First-principles data

Q: What does MS-PBEl give for NbZrSe3Te (space group Pm, monoclinic) (+1.5% biaxial strain in the (001) plane)?
A: The mean density of states in a window of roughly ±0.4 eV centred on E_F is 0.521 states/eV per atom.

Task: estimate the LDA result for ZrHf3N4 (space group Cmmm) (remark: doubtful: it includes the strain energy of another functional's geometry).
Answer: heat of formation -2.16 eV/atom

Task: estimate the PBEsol result for BaMoWO6 (space group P-31m).
Answer: volume 15.2 Å³/atom

Q: What does PBEsol+SOC give for AlMn (space group P4/mmm, tetragonal) (-2.25% uniaxial strain along [001])?
A: The calculated band-gap energy is 0.00 eV.

Q: What does PBEsol give for Ga7Ni2Sc (space group I4/mmm, tetragonal)?
A: The mean density of states in a window of roughly ±0.2 eV centred on E_F is 0.277 states/eV per atom.

Q: What does r2SCAN+D3(BJ) give for Hf2S3Te (space group P3m1) (on the lattice of Pt2S3Te)?
A: The mean density of states in a window of roughly ±0.2 eV centred on E_F is 0.154 states/eV per atom, the Voigt–Reuss–Hill shear modulus is 50.86 GPa, the Hill-averaged Young's modulus is 132.0 GPa, the elastic stiffness constant C11 is 168.2 GPa, the elastic stiffness constant C12 is 54.82 GPa and the elastic stiffness constant C13 is 89.76 GPa.

Q: What does rev-vdW-DF2 give for WSSe (space group P3m1, trigonal) (P3m1 order with 13% unlike pairs)?
A: The volume is 19.3 Å³/atom.

Task: estimate the PBEsol result for LaIrPb2 (space group Cmcm).
Answer: heat of formation -0.28 eV/atom

Task: estimate the PBEsol result for InAl7N2Sb6 (space group Pmm2).
Answer: mean density of states in a window of roughly ±0.4 eV centred on E_F 0.290 states/eV per atom

Task: estimate the PBEsol result for ferruccite (NaBF4) (space group Cmcm) (-1.2% uniaxial strain along [001]).
Answer: volume 11.9 Å³/atom
As measured, unstrained NaBF4 (Cmcm) has a volume of 12.11 Å³/atom (diffraction).

Task: estimate the r²SCAN result for GaAlRu4La4 (space group C2, monoclinic) (-2.4% biaxial strain in the (100) plane).
Answer: unit-cell parameter a 10.37 Å, lattice parameter b 5.788 Å, cell length c 7.687 Å, volumetric mass density 8.061 g/cm³, nearest-neighbor distance averaged over all atoms 2.614 Å and shortest Ru–neighbor distance in the first coordination shell 2.544 Å

Q: What does GW (G0W0 from r2SCAN) give for ZnBa3P2O (space group P4/mmm, tetragonal) (at 1.5 GPa)?
A: The calculated band-gap energy is 1.30 eV.

Task: estimate the HSE06 result for CoAu2MgC (space group P4/mmm, tetragonal) (remark: doubtful: the run may have ended in a false, metastable or unconverged electronic or spin state; without LO-TO splitting).
Answer: highest optical phonon frequency at Γ 661 1/cm

Task: estimate the HSE06 result for a nanosheet of BiInSnTe4 (remark: doubtful: it includes the strain energy of another functional's geometry).
Answer: heat of formation -0.28 eV/atom

Q: What does RPA@r2SCAN give for IrV3N (space group Pm-3m, cubic) (remark: doubtful: it includes the strain energy of another functional's geometry)?
A: The heat of formation is -0.74 eV/atom.

Q: What does PBEsol give for Ca4Zn2N2BiSb (space group P4/mmm, tetragonal) (remark: without LO-TO splitting)?
A: The highest optical phonon frequency at Γ is 492 1/cm.

Q: What does LDA give for Ni2PdFe2Mn (space group P4mm, tetragonal)?
A: The magnetization M is 1.76 μ_B/atom.

Task: estimate the r²SCAN result for Pt3ZnMgSi (space group R3m, rhombohedral).
Answer: heat of formation -0.68 eV/atom

Q: What does r²SCAN give for TiSi2O6 (space group C2) (+3.6% uniaxial strain along [010], other dimensions held)?
A: The nearest-neighbor distance averaged over all atoms is 1.641 Å, the shortest O–neighbor distance in the first coordination shell is 1.618 Å and the maximum first-shell O–neighbour separation r_max is 1.810 Å.

Q: What does PBEsol give for Zn4CsP3 (space group R-3m, rhombohedral)?
A: The Voigt–Reuss–Hill shear modulus is 33.85 GPa, the Hill-averaged Young's modulus is 84.49 GPa, the elastic stiffness constant C11 is 121.5 GPa, the elastic stiffness constant C12 is 39.66 GPa and the elastic stiffness constant C13 is 23.38 GPa.

Task: estimate the PBEsol result for Pd4TiMg (space group Cmmm, orthorhombic).
Answer: minimum optical phonon frequency ω_min at the Γ point (imaginary modes negative) 34.97 1/cm

Q: What does r2SCAN-L give for inverse perovskite SnCa3O (-1.5% uniaxial strain along [111]) (remark: doubtful: the gap is so narrow that the bands may be crossed or inverted)?
A: The calculated band-gap energy is 0.11 eV.

Task: estimate the PBEsol+SOC result for CaCoSn2 (space group P4/nmm) (at 6 GPa).
Answer: mean density of states in a window of roughly ±0.2 eV centred on E_F 0.739 states/eV per atom

Q: What does PBEsol+DMFT give for MoV2SeTe5 (space group Cm, monoclinic)?
A: The max. long-lived d moment (PM state) is 0.658 μ_B, the largest equal-time local magnetic moment of any d shell is 1.983 μ_B and the QP mass enhancement is 1.495.